{"compound": "EuAg4Au", "space_group": "Cmmm, #65", "method": "PBE", "maximum site-projected spin moment [μ_B]": 6.780}
{"compound": "LiSrTiH6", "space_group": "F-43m", "method": "PBEsol", "maximum site-projected spin moment [μ_B]": 0.739}
{"compound": "NiClBr", "space_group": "R3m, #160", "method": "LDA", "maximum site-projected spin moment [μ_B]": 1.315}
{"compound": "BaCuF4", "space_group": "Cmc21", "system": "(010) surface, 7.1 Å film", "method": "PBEsol", "remark": "doubtful", "maximum site-projected spin moment [μ_B]": 0.553}
{"compound": "wolframite nickel(II) tungstate", "method": "PBEsol", "maximum site-projected spin moment [μ_B]": 1.506, "experiment": "ordered moment = 2.25 μB (for Ni, by neutron diffraction, on a single crystal)"}
{"compound": "Sr2ZrTiO6", "space_group": "I4/m, #87", "system": "neutral point defect V_Sr, 30 atoms per supercell", "method": "PBE", "maximum site-projected spin moment [μ_B]": 0.183}
{"compound": "MgFeF4", "system": "(100)-oriented film, t_film ≈ 10 Å, surface ∥ parent {110}_tet, H replacing the outermost F", "method": "revPBE", "maximum site-projected spin moment [μ_B]": 3.733}
{"compound": "NaCrSe2", "space_group": "R-3m, #166", "method": "PBEsol", "maximum site-projected spin moment [μ_B]": 2.967, "experiment": "ordered moment = 2.36 μB (for Cr, powder neutron diffraction)"}
{"compound": "MnZnOS(11-20) surface", "space_group": "P3m1, #156", "system": "7.3 Å slab", "method": "PBE", "maximum site-projected spin moment [μ_B]": 4.283}
{"compound": "MnMoO4", "space_group": "P2/c", "system": "Ta substituting for Mo, 1 in 4", "method": "PBE+U", "remark": "not the ground state", "maximum site-projected spin moment [μ_B]": 3.612}
{"compound": "rhombohedral chromium trichloride", "system": "nanosheet, 1L nanosheet", "method": "rVV10", "maximum site-projected spin moment [μ_B]": 2.639}
{"compound": "LaY2AlO6", "space_group": "R3, #146", "system": "point defect N_O (next to 1 Al, 1 La and 2 Y), x_N = 16.7%", "method": "r²SCAN", "remark": "doubtful", "maximum site-projected spin moment [μ_B]": 0.534}
{"compound": "CrFeTe2(10-10) surface", "space_group": "P-3m1, #164", "system": "13.9 Å slab", "method": "PBEsol", "maximum site-projected spin moment [μ_B]": 2.938}
{"compound": "MnZnAl4Te8", "space_group": "P1", "method": "LDA", "maximum site-projected spin moment [μ_B]": 4.416}
{"compound": "KLiMnO2", "space_group": "C2/m", "method": "LAK", "maximum site-projected spin moment [μ_B]": 4.335}
{"compound": "β-aluminium hydride", "system": "neutral point defect V_Al, 64 atoms per supercell", "method": "PBE", "maximum site-projected spin moment [μ_B]": 0.033}